Computed values

Crystal  Space group  Functional  Longitudinal sound speed in the polycrystalline material [km/s]  Polycrystalline shear wave velocity [km/s]  Debye temperature from elastic constants [K]  lab value
B2 rubidium chloride  -  RPBE  2.876  1.528  155.4  RbCl (Fm-3m): longitudinal speed of sound 3.08 km/s (at 298 K), transverse speed of sound 1.65 km/s (298 K), Debye temperature 165 K (calorimetric, limit T to 0 K)
SrH2  Fm-3m  PBE  4.906  2.980  380.8  -